Q: What does CHGNet 0.3.0 (machine-learned potential) give for SnFeCaSrO6 in F-43m?
A: The mean atomic volume is 12.8 Å3/atom.

Q: What does r2SCAN+rVV10 give for the tin platinum molybdenum sulfide SnPt2MoS8 in P2/m?
A: The mean atomic volume is 19.9 Å3/atom.

Q: What does r2SCAN give for Pd2PtHg2O8 in C2/m?
A: The mean atomic volume is 13.1 Å3/atom.

Task: estimate the MS0 result for the yttrium ruthenium silicide YRu4Si6 in I-42m.
Answer: mean atomic volume 16.0 Å3/atom

Q: What does r2SCAN give for intermetallic CuAgSn in R-3m?
A: The mean atomic volume is 19.3 Å3/atom.

Q: What does r2SCAN give for the potassium yttrium oxide KYO2 in P63/mmc (at 10 GPa)?
A: The mean atomic volume is 14.6 Å3/atom.

Q: What does PBEsol give for the zirconium aluminum gallium nitride Zr6AlGa2N3 in C2/m?
A: The mean atomic volume is 15.8 Å3/atom.

Q: What does r2SCAN give for the cerium nickel silicide CeNiSi in P63/mmc?
A: The mean atomic volume is 18.6 Å3/atom.

Q: What does vdW-DF3-opt1 give for C4H3F2N in Pbca (at 2 GPa)?
A: The mean atomic volume is 8.8 Å3/atom.
In the lab, C4H3F2N (Pbca) at ambient pressure shows a volume of 10.40 Å³/atom (120 K, diffraction).

Q: What does PBEsol give for the scandium indium gallium nitride Sc2InGa2N5 in R3m (at 1.5 GPa)?
A: The mean atomic volume is 10.7 Å3/atom.

Q: What does PET-OMAD-S (machine-learned potential) give for the niobium palladium silicide NbPdSi in Pnma (-1% biaxial strain in the (001) plane)?
A: The mean atomic volume is 14.6 Å3/atom.

Q: What does PBEsol give for BiSbSe3 in Pm?
A: The mean atomic volume is 29.5 Å3/atom.

Q: What does LDA give for TlHO in P-1 (remark: doubtful: it relaxed to a cell whose proportions differ from the given one's by over 8%)?
A: The mean atomic volume is 15.1 Å3/atom.

Task: estimate the BEEF-vdW result for MgCd3S3Se in Pmmm (+0.75% biaxial strain in the (100) plane).
Answer: mean atomic volume 21.5 Å3/atom

Task: estimate the r2SCAN result for the plutonium palladium carbide PuPd3C in Pm-3m.
Answer: mean atomic volume 16.0 Å3/atom

Q: What does rVV10 give for C4H9N7 in P21/m (at 4 GPa)?
A: The mean atomic volume is 7.6 Å3/atom.
In the lab, C4H9N7 (P21/m) at ambient pressure shows a volume of 9.42 Å³/atom (273 K, diffraction).

Task: estimate the r2SCAN result for intermetallic Ag2Co5Cu in Cmmm.
Answer: mean atomic volume 12.7 Å3/atom

Task: estimate the PBEsol result for Zn2HgMgTeSe3 in Cm (Cm order with 50% unlike pairs).
Answer: mean atomic volume 26.2 Å3/atom

Task: estimate the WC result for CsIF in I4/mmm.
Answer: mean atomic volume 31.7 Å3/atom

Q: What does HSE06 give for Y5NiTe4 in I4/m?
A: The mean atomic volume is 28.1 Å3/atom.

Q: What does PET-MAD-S 1.6 (machine-learned potential) give for Cu8Ge in I4/mmm?
A: The mean atomic volume is 11.9 Å3/atom.

Q: What does PBEsol give for VNi7Ge2 in I4/mmm?
A: The mean atomic volume is 12.1 Å3/atom.

Task: estimate the mBEEF result for PdCo2SiO4 in Fmm2.
Answer: mean atomic volume 12.0 Å3/atom

Task: estimate the PET-OMat-S (machine-learned potential) result for the yttrium rhodium carbide YRhC in P42/mmc.
Answer: mean atomic volume 16.6 Å3/atom